We ran an estimate of Ce³⁺'s light (r²SCAN+U ΔSCF and a learned potential's force constants) on Li4Sr2YAlSiN6 [Cm] and found that its estimated Stokes shift of the Ce³⁺ emission is 0.42 eV and its estimated FWHM of each of the two Ce³⁺ emission bands at 300 K is 265 meV.

When B₆Ba₃Ca₅N₁₂Na₂ [P2/m] is calculated with an estimate of Ce³⁺'s light (r²SCAN+U ΔSCF and a learned potential's force constants), the estimated Stokes shift of the Ce³⁺ emission is 0.34 eV and the estimated FWHM of each of the two Ce³⁺ emission bands at 300 K is 240 meV.

When N₂O₇Si₂Y₄ [P2₁/c] is calculated with an estimate of Ce³⁺'s light (r²SCAN+U ΔSCF and a learned potential's force constants), the estimated Stokes shift of the Ce³⁺ emission is 0.25 eV and the estimated FWHM of each of the two Ce³⁺ emission bands at 300 K is 206 meV.

When CaO₄SiSr [Pnma] is calculated with an estimate of Ce³⁺'s light (PBEsol ΔSCF and a learned potential's force constants), the estimated Stokes shift of the Ce³⁺ emission is 0.51 eV and the estimated FWHM of each of the two Ce³⁺ emission bands at 300 K is 297 meV.

We ran an estimate of Ce³⁺'s light (PBEsol ΔSCF and a learned potential's force constants) on BaCaLi₄N₆Si₂Sr [C2] and found that its estimated Stokes shift of the Ce³⁺ emission is 0.39 eV and its estimated FWHM of each of the two Ce³⁺ emission bands at 300 K is 254 meV.

When Ba2LuZrHO5 [I4mm] is calculated with an estimate of Ce³⁺'s light (r²SCAN+U ΔSCF and a learned potential's force constants), the estimated Stokes shift of the Ce³⁺ emission is 0.46 eV and the estimated FWHM of each of the two Ce³⁺ emission bands at 300 K is 316 meV.

When InLuO₆Sr₃ [R3̄c] is calculated with an estimate of Ce³⁺'s light (PBEsol ΔSCF and a learned potential's force constants), the estimated Stokes shift of the Ce³⁺ emission is 0.18 eV and the estimated FWHM of each of the two Ce³⁺ emission bands at 300 K is 184 meV.

We ran an estimate of Ce³⁺'s light (r²SCAN+U ΔSCF and a learned potential's force constants) on GdLaO₃ [Pnma] (site: Gd) and found that its estimated Stokes shift of the Ce³⁺ emission is 0.33 eV and its estimated FWHM of each of the two Ce³⁺ emission bands at 300 K is 247 meV.